DFT results

A 2D sheet of ordered Hf0.5Zr0.5S2 was studied in DFT-PBE, where its unit cell dimension a equals 3.668 Å, its b-axis length equals 6.350 Å, its average nearest-neighbor distance ⟨dNN⟩ equals 2.558 Å, its distance between the outermost atomic planes equals 2.898 Å, its distance from zirconium to the closest atom in its first coordination shell equals 2.572 Å and its longest Zr–neighbour distance in the first coordination sphere equals 2.576 Å. Within CHGNet 0.3.0+D3(BJ) (machine-learned potential), SiO2 [C2, monoclinic] (under biaxial strain of -1% in the (001) plane) is found to have an E_strained − E_unstrained of 1.045 meV per atom and a mean biaxial stress (tension positive) of -0.992 GPa. MoReS3Se [P3m1, trigonal] (under biaxial strain of -1.5% in the (0001) plane) was studied in optB88-vdW, where its theoretical energy band gap equals 0.00 eV. In the lab, unstrained YRh2 (Fd-3m) shows a volume of 17.49 Å³/atom (diffraction). Within DFT-PBEsol, C15 YRh2 (under biaxial strain of -0.75% in the (001) plane) is found to have a volume of 17.1 Å3/atom. Within DFT-PBE, InNbC2 [P6_3mc, hexagonal] is found to have a directional harmonic mean hole mass ⟨1/mh*⟩⁻¹ of 0.658 m_e. Within DFT-PBEsol, Mg3Lu [Pm-3m] is found to have an average DOS within approximately ±0.2 eV of the Fermi level of 0.774 states/eV per atom, a mean Fermi speed of 5.397 10⁵ m/s, a VRH shear modulus G of 16.08 GPa, a Hill Young's modulus EH of 42.94 GPa, a C11 of 46.94 GPa and a C12 of 41.64 GPa. Within DFT-PBEsol, MgTiSc2 [Pmm2, orthorhombic] (under 8 GPa) is found to have a unit cell dimension a of 2.921 Å, a b-axis length of 4.767 Å, a c lattice constant of 5.464 Å, a density of 3.537 g/cc, an average nearest-neighbor distance ⟨dNN⟩ of 2.921 Å and an average nearest-neighbor distance at the 12-coordinate Ti site of 2.988 Å. Zr2TiN3 [P-3m1] (-1% biaxial strain in the (0001) plane) was studied in DFT-PBE, where its average DOS within approximately ±0.2 eV of the Fermi level equals 0.340 states/eV per atom. Within DFT (LDA), ScVNi2 [P4/mmm, tetragonal] (remark: doubtful: it includes the strain energy of another functional's geometry) is found to have a formation enthalpy of -0.22 eV per atom. Within LDA+U, ScCu2InO4 [C2/m, monoclinic] (under biaxial strain of -3% in the (010) plane) is found to have an electron effective mass of 0.50 m_e. Within DFT-PBEsol, K2MgO2 [Immm, orthorhombic] is found to have a compression modulus of 43 GPa. Measurements on PdPb2 (I4/mcm) find a = 6.849, c = 5.833 Å (CuAl2 type, X-ray diffraction). Within DFT-PBEsol, PdPb2 [I4/mcm, tetragonal] is found to have a unit cell dimension a of 6.877 Å, a c lattice constant of 5.815 Å, a density of 12.58 g/cc, an average nearest-neighbor distance ⟨dNN⟩ of 2.941 Å, a distance from palladium to the closest atom in its first coordination shell of 2.908 Å and a longest Pd–neighbour distance in the first coordination sphere of 2.957 Å. Within DFT (r2SCAN), In2GaAlSb4 [P-4m2] is found to have a volume of 32.1 Å3/atom. Within LDA+SOC, Au3Pd5Sn8 [Pm, monoclinic] (remark: doubtful: it includes the strain energy of another functional's geometry) is found to have a formation enthalpy of -0.42 eV per atom. As measured, Cu (Fm-3m) has a volume of 11.60 Å³/atom (diffraction). Cu [Fm-3m] was studied in SevenNet-l3i5 (machine-learned potential), where its volume equals 11.8 Å3/atom. CuIn [P4/mmm, tetragonal] (optimized from a Cmmm geometry) was studied in PBE+D3(BJ) (remark: doubtful), where its mean Fermi speed equals 10.64 10⁵ m/s.